Computed values

Calculations on LaAlO [P4/nmm] with r²SCAN yield a compression modulus of 64 GPa.
Calculations on barium disilicide (BaSi₂) [I4₁/amd] with r²SCAN yield a compression modulus of 49 GPa. Experimentally, BaSi2 (Pnma) has a bulk modulus of 27.94 GPa (powder, high-pressure X-ray diffraction).